[PET-OMat-S+D3(BJ) (machine-learned potential)] GaIn3Se2S2 (R3m), +1% biaxial strain in the (0001) plane: E_strain = 1.359 meV/atom, mean in-plane stress (negative in compression) = 0.854 GPa
[r2SCAN] TaLuS4 (C2/c), +1.5% uniaxial strain along [001], other dimensions held: E_strain = 2.460 meV/atom, uniaxial tensile stress (negative in compression) = 2.488 GPa
[PBEsol] antiperovskite Mg3NAs (Pm-3m): lowest zone-center optical phonon frequency (negative if imaginary) = 141.7 cm⁻¹
[HSE12s] Fe2Si (P-3m1), +1.5% shear strain between [0001] and [11-20]: net spin moment = 1.9 Bohr magnetons per atom
[r2SCAN] Ba4Te3O (Pm-3m): volumetric mass density = 4.934 g/cm³, average nearest-neighbor distance = 3.417 Å, unit-cell parameter a = 6.833 Å, mean separation ⟨d⟩ between oxygen and its 6 closest neighbors = 3.417 Å, mean separation ⟨d⟩ between tellurium and its 6 closest neighbors = 3.417 Å
[CAM-B3LYP] Sr3Ag2Mg2P4 (P-3m1), -1% biaxial strain in the (10-10) plane: theoretical band gap E_g = 3.3 eV
[PET-OMat-S (machine-learned potential)] GaAl4As5 (Imm2): volume = 24 Å^3/atom
[PBEsol+D3] BaMgS2 (Pnma): electron band mass = 0.48 m_0
[r2SCAN] GaNb3 (Pmmn): volume = 17 Å^3/atom; vs measured: GaNb3 (Pm-3n): volume 17.21 Å³/atom (diffraction)
[HSE06] Ag2SiSn (P4/mmm), on the lattice of Ag2GaSn: theoretical band gap E_g = 0.0 eV
[r2SCAN+D3(BJ)] Pt3Te5Se (R3): formation energy = -0.4 eV/atom
[r2SCAN] InGa5P5Sb (P3m1), +1.2% biaxial strain in the (0001) plane: lowest zone-center optical phonon frequency (negative if imaginary) = 38.25 cm⁻¹
[r2SCAN] SnZnN2 (R-3m): theoretical minimum vertical band gap = 1.304 eV
[r2SCAN] Au2CuAg (Pmm2): room-temperature resistivity = 4 micro-ohm cm
[PBEsol] OsV2 (P-3m1) (remark: without LO-TO splitting): highest Γ-point phonon frequency = 305 cm⁻¹
[r2SCAN+SOC] NiRuSc2 (P4/mmm) (remark: doubtful): DOS near E_F (about ±0.2 eV) = 0.380 states/eV per atom, average electron speed at the Fermi level = 4.041 10⁵ m/s
[HISS+SOC] Ru2BaSiP (I4mm): theoretical band gap E_g = 0.0 eV
[r2SCAN] Rh3Ta4 (P6/mmm): volumetric mass density = 15.16 g/cm³, average nearest-neighbor distance = 2.625 Å, unit-cell parameter a = 5.140 Å, length of lattice vector c = 4.942 Å, average distance from the Rh site to its 12 nearest neighbors = 2.769 Å
[GAM] zinc-blende InSb (F-43m), +1.2% uniaxial strain along [110]: volume = 39 Å^3/atom; vs measured: unstrained InSb (F-43m): volume 33.98 Å³/atom (diffraction)
[PBEsol] Ge2N2O (Cmc21), +2% uniaxial strain along [010], other dimensions held (remark: without LO-TO splitting): highest Γ-point phonon frequency = 878 cm⁻¹
[PBEsol] Ni4Ti2ZrHfGe4 (Pm), +1.12% shear strain between [010] and [001]: lowest zone-center optical phonon frequency (negative if imaginary) = 111.7 cm⁻¹
[PET-OMAD-S (machine-learned potential)] Ru2MoZr3 (P4/mmm): volume = 17 Å^3/atom
[r2SCAN] Zn5MgS2Se4 (Cm), -0.5% uniaxial strain along [001]: E_strain = 0.181 meV/atom, uniaxial tensile stress (negative in compression) = -0.524 GPa
[SCAN+rVV10] Nb3ZrC4 (Pm-3m): DOS near E_F (about ±0.2 eV) = 0.310 states/eV per atom